| Formula | Symmetry | Case | experiment | Functional | Cell volume per atom [Å^3/atom] |
|---|---|---|---|---|---|
| Mn4BaGeSe3 | Amm2 | - | - | r²SCAN | 28.6 |
| ReScBa2O6 | Fm-3m | - | - | r²SCAN | 13.6 |
| AlNaH4 | P3121 | - | AlNaH4 (I41/a): volume 11.92 Å³/atom (diffraction) | PBE | 18.2 |
| Rb2NaMnO4 | P21/m | - | volume 17.55 Å³/atom (293 K, diffraction) | PBE | 18.3 |
| LiAgFe2Te4 | Pm | - | - | r²SCAN | 29.4 |
| RhLa3Te4 | R3m | - | - | PBE | 36.3 |
| In4Pt2Lu5 | Pbam | - | - | r²SCAN | 22.9 |
| CoCN2 | P63/mmc | - | volume 10.49 Å³/atom (293 K, diffraction) | r²SCAN+rVV10 | 10.0 |
| BaTlO2Br | P4mm | - | - | r²SCANh | 24.1 |
| Fe4MgGe2 | P42/mnm | - | - | PBE | 13.8 |
| VCrMnO5 | C2/c | - | - | PBE+U | 12.7 |
| Hf2B2C | R-3m | - | - | PBE | 11.0 |
| SmOF | P63mc | - | - | vdW-DF-cx | 13.3 |
| CaGeF6 | Pna21 | - | - | r²SCAN | 14.0 |
| GaInO3 | P63/mmc | - | volume 11.42 Å³/atom (diffraction) | PBE | 12.0 |
| γ′-Ni2Fe2N | - | - | - | r²SCAN | 10.5 |
| Mn2NdGe2 | I4/mmm | - | - | r²SCAN | 19.0 |
| AuMn2Rb3F12 | Pmm2 | - | - | r²SCAN+U | 17.2 |
| CdTi3C2 MAX phase | - | - | - | r²SCAN | 13.3 |
| AlZr2Si | P21/m | no spin | - | r²SCAN | 18.8 |
| V4KO5 | P1 | - | - | r²SCAN+U | 11.0 |
| Ir4MgCaB4 | F222 | - | - | r²SCAN | 14.2 |
| Rb2CuCl4 | Cmce | - | volume 28.70 Å³/atom (diffraction) | PBE | 30.2 |
| Ni2ScSi | Cmcm | - | - | r²SCAN | 13.5 |
| IrFeKF7 | Imma | - | - | r²SCAN | 15.1 |
| SrLiH3 | P-3m1 | - | - | r²SCAN | 10.9 |
| Rh5Ga2As | Pbam | - | - | r²SCAN | 13.9 |
| LaPO4 | Cmcm | - | LaPO4 (P21/c): volume 12.79 Å³/atom (diffraction) | r²SCAN | 14.0 |
| Cs2AgF6 | I4/mmm | - | - | HSE06 | 21.9 |
| Hf3In4O12 | R3 | - | - | r²SCAN | 12.2 |
| AlNaSe2 | I4/mcm | - | AlNaSe2 (C2/c): volume 24.88 Å³/atom (diffraction) | PBE | 23.7 |
| TlCuSO5H | P21/m | - | volume 12.96 Å³/atom (diffraction) | r²SCAN+rVV10 | 12.5 |